{"compound": "MnB4", "space_group": "Immm", "system": "(001)-plane biaxial strain: +0.5%", "method": "GGA-PBEsol", "V/N [A^3/atom]": 7.3, "experiment": "unstrained MnB4 (C2/m): volume 7.33 Å³/atom (diffraction)"}
{"compound": "Zr4Ni5Au3Sn4", "space_group": "P-43m", "method": "r²SCAN", "mass density [g cm⁻³]": 10.46, "average distance from each atom to its closest neighbor [Å]": 2.766, "lattice parameter a [Å]": 6.492, "average Au-site bond length (8 nearest neighbors) [Å]": 2.842}
{"compound": "Ba2SnO4", "space_group": "Fddd", "method": "r²SCAN", "median optical excitation energy [eV]": 8.964}
{"compound": "Ti7Mo", "space_group": "P4/mmm", "method": "PET-OMAD-S (machine-learned potential)", "single-crystal elastic constant C44 [GPa]": 11.93, "ν (Hill average)": 0.469, "speed of sound (longitudinal, polycrystalline) [km/s]": 4.587, "shear sound speed (polycrystalline) [km/s]": 1.103, "Debye temperature (elastic) [K]": 148.2}
{"compound": "MoWB", "space_group": "P4/mbm", "method": "MACE-MPA-0 (machine-learned potential)", "Voigt–Reuss–Hill shear modulus [GPa]": 153.7, "modulus of elasticity (Hill average) [GPa]": 398.4, "single-crystal elastic constant C11 [GPa]": 556.2, "single-crystal elastic constant C12 [GPa]": 196.1, "single-crystal elastic constant C13 [GPa]": 242.7, "single-crystal elastic constant C33 [GPa]": 462.8}
{"compound": "ZrFe2Sn", "space_group": "Fm-3m", "system": "cell parameters taken from ZrRu2Sn", "method": "r²SCAN", "average distance from each atom to its closest neighbor [Å]": 2.788, "average Fe-site bond length (8 nearest neighbors) [Å]": 2.788}
{"compound": "Hf6NO", "space_group": "R-3", "method": "optB88-vdW", "near-Fermi-level density of states (DOS, window half-width ≈ 0.2 eV) [states/eV per atom]": 0.521}
{"compound": "C12H16CdN2S8", "space_group": "C2/m", "system": "biaxially strained by +1.6% in the (010) plane, cell otherwise fixed", "method": "DFT-LDA", "conduction-band effective mass [mₑ]": 1.83}
{"compound": "Ca2TaCo4Si3", "space_group": "P-4m2", "method": "MS-B86bl", "V/N [A^3/atom]": 15.5}
{"compound": "K3NiO2", "space_group": "P4_2/mnm", "system": "biaxially strained by -3% in the (110) plane, cell otherwise fixed", "method": "GGA-PBEsol", "DOS spin polarization near E_F [%]": -98.05, "maximum site-projected spin moment [μ_B]": 0.751, "total energy per atom referenced to zero strain [meV per atom]": 10.98, "half-trace of the in-plane stress tensor (compression negative) [GPa]": -2.911}
{"compound": "ordered AlAs0.25Sb0.75", "space_group": "Cm", "system": "cell parameters taken from Al4PSb3", "method": "GGA-PBEsol", "calculated electronic band gap [eV]": 0.45}
{"compound": "V3Ag", "space_group": "Pm-3m", "method": "r²SCAN", "near-Fermi-level density of states (DOS, window half-width ≈ 0.2 eV) [states/eV per atom]": 1.641, "average v_F [10⁵ m/s]": 2.380}
{"compound": "Co2NiCu4", "space_group": "P1", "system": "cell parameters taken from Co2PtCu4", "method": "GGA-PBEsol", "net magnetic moment μ [μB per atom]": 0.52}
{"compound": "VMnCoCu", "space_group": "Pmmm", "method": "GGA-PBEsol", "remark": "doubtful; without LO-TO splitting", "highest optical phonon frequency at Γ [cm^-1]": 301}
{"compound": "Rh7Al", "space_group": "Fm-3m", "system": "(001)-plane biaxial strain: -2.25%", "method": "r²SCAN", "near-Fermi-level density of states (DOS, window half-width ≈ 0.2 eV) [states/eV per atom]": 0.936, "total energy per atom referenced to zero strain [meV per atom]": 19.30, "half-trace of the in-plane stress tensor (compression negative) [GPa]": -10.18}
{"compound": "InB3NP3", "space_group": "Pm", "method": "GFN1-xTB (tight binding)", "near-Fermi-level density of states (DOS, window half-width ≈ 0.2 eV) [states/eV per atom]": 0.144}
{"compound": "ScAgCuAl", "space_group": "F-43m", "method": "GGA-PBEsol", "single-crystal elastic constant C44 [GPa]": 58.75, "ν (Hill average)": 0.348, "speed of sound (longitudinal, polycrystalline) [km/s]": 5.068, "shear sound speed (polycrystalline) [km/s]": 2.448, "Debye temperature (elastic) [K]": 325.7}
{"compound": "NiPt3", "space_group": "P4/nmm", "method": "PET-OMat-S (machine-learned potential)", "heat of formation [eV per atom]": -0.02}
{"compound": "La4SnPbO10", "space_group": "P2/m", "system": "+3% uniaxial strain along [010]", "method": "HSE", "calculated electronic band gap [eV]": 2.61}
{"compound": "Sc2Au2Ag3", "space_group": "C2/m", "method": "PET-MAD-S 1.6 (machine-learned potential)", "remark": "without LO-TO splitting", "highest optical phonon frequency at Γ [cm^-1]": 225}
{"compound": "CdZn2SeTe2", "space_group": "P3m1", "system": "ε_[11-20] = +0.75%, uniaxial", "method": "r²SCAN", "total energy per atom referenced to zero strain [meV per atom]": 0.198, "uniaxial stress σ (positive in tension) [GPa]": 0.384}
{"compound": "Sc4O3", "space_group": "I4/mmm", "system": "cell parameters taken from Y4O3", "method": "r²SCAN", "calculated electronic band gap [eV]": 0.00}
{"compound": "ScNb4Fe5", "space_group": "P4/mmm", "method": "vdW-DF2", "net magnetic moment μ [μB per atom]": 0.28}
{"compound": "TaP", "space_group": "I4_1md", "system": "ε_[110] = -0.8%, uniaxial", "method": "r²SCAN", "lattice parameter a [Å]": 3.308, "lattice constant c [Å]": 11.46, "mass density [g cm⁻³]": 11.22, "average distance from each atom to its closest neighbor [Å]": 2.519, "distance from phosphorus to the closest atom in its first coordination shell [Å]": 2.519, "maximum first-shell bond length around phosphorus [Å]": 2.536, "experiment": "unstrained TaP (I41md): density 11.143 g/cm³ (X-ray); unstrained TaP (body-centred tetragonal, non-centrosymmetric, I41md): a = 3.32, c = 11.34 Å (single crystal, 300 K, x-ray diffraction)"}